{"compound": "cubic Ti2Ni21C6", "space_group": "Fm-3m, cubic", "method": "DFT-PBE", "formation enthalpy [eV/atom]": -0.01}
{"compound": "orthorhombic ordered Ta0.5Nb0.5Bi", "space_group": "Imm2, orthorhombic", "method": "DFT-PBEsol", "formation enthalpy [eV/atom]": 0.38}
{"compound": "orthorhombic WO3 (tungstic oxide)", "space_group": "Cmcm, orthorhombic", "method": "DFT (LDA)", "remark": "doubtful: it includes the strain energy of another functional's geometry", "formation enthalpy [eV/atom]": -2.28, "lab value": "WO3 (P21/c): formation enthalpy -842.9 kJ/mol"}
{"compound": "Tl6Sb5Bi", "space_group": "P-4m2", "method": "DFT (r2SCAN)", "formation enthalpy [eV/atom]": 0.10}
{"compound": "Ga3AlB2P6", "space_group": "P-6m2", "method": "MACE-MPA-0 (machine-learned potential)", "remark": "doubtful: it includes the strain energy of another functional's geometry", "formation enthalpy [eV/atom]": 0.23}
{"compound": "ZrVH3", "space_group": "Cmcm", "method": "DFT-PBEsol", "remark": "doubtful: it includes the strain energy of another functional's geometry", "formation enthalpy [eV/atom]": -0.33}
{"compound": "orthorhombic W2MoO9", "space_group": "Cmmm, orthorhombic", "method": "DFT (r2SCAN)", "remark": "doubtful: it includes the strain energy of another functional's geometry", "formation enthalpy [eV/atom]": -2.14}
{"compound": "tetragonal ordered Ti0.5Zr0.5O2", "space_group": "P-4m2, tetragonal", "method": "DFT-PBE", "formation enthalpy [eV/atom]": -3.12, "lab value": "ZrTiO4 (alloy, Pbcn): formation enthalpy -2024 kJ/mol, or -3.497 eV/atom (298 K, oxide-melt solution calorimetry)"}
{"compound": "tetragonal Ba2RuSnO6", "space_group": "P4/mmm, tetragonal", "method": "SCAN", "remark": "doubtful: it includes the strain energy of another functional's geometry", "formation enthalpy [eV/atom]": -2.24}
{"compound": "trigonal V3S4Se2", "space_group": "P-3m1, trigonal", "method": "PBE+D3(BJ)", "formation enthalpy [eV/atom]": -0.88}
{"compound": "orthorhombic PbCuOS", "space_group": "Pmmm, orthorhombic", "method": "DFT-PBE", "formation enthalpy [eV/atom]": -0.32}
{"compound": "tetragonal YFeSi", "space_group": "P4/nmm, tetragonal", "method": "RPBE", "formation enthalpy [eV/atom]": -0.57}